Calculated properties

Formula  Space group  Case  Theory  Atomic volume [Å3/atom]  observed
ordered Sb2Se1.5S1.5  P2_1/m, monoclinic  -  r²SCAN+rVV10  26.4  -
W24Mo7Sn  Fm-3m  -  DFT-r2SCAN  16.0  -
KPr2AgS4  Cmcm, orthorhombic  -  r²SCAN+rVV10  25.9  -
Fe2ReAl  P4/mmm, tetragonal  -  DFT-r2SCAN  12.9  -
BaLa2PdO5  P4/mbm  -  DFT-r2SCAN  15.7  -
Sr2CaWO6  Pmmn, orthorhombic  -  DFT-r2SCAN  14.2  Sr2CaWO6 (P21/c): volume = 13.84 Å³/atom (293 K, diffraction)
Ba15SrMn8I48  P1, triclinic  -  r²SCAN+U+rVV10  39.8  -
Mn3Sn2Ge  P6/mmm, hexagonal  -  DFT-r2SCAN  18.0  -
Ba15SrCu32O32  I-4m2, tetragonal  -  DFT-HSE06  16.6  -
Nb13Sn3  Pmmm, orthorhombic  nonmagnetic calculation  DFT-r2SCAN  18.6  -
BaYF5  C2/c, monoclinic  -  DFT-r2SCAN  15.0  -
Ca5MnO6  C2/m, monoclinic  -  r²SCANh  13.2  -
K2HgGeS4  I-42m  -  r²SCAN+rVV10  24.1  -
TlAg11V12F72  C2/m, monoclinic  -  DFT-r2SCAN  14.3  -
Ca4Au3Bi  Pmm2, orthorhombic  -  r²SCAN+rVV10  26.6  -
Ba2ZnAs2  Ibam, orthorhombic  -  r²SCAN+rVV10  30.2  volume = 30.14 Å³/atom (200 K, diffraction)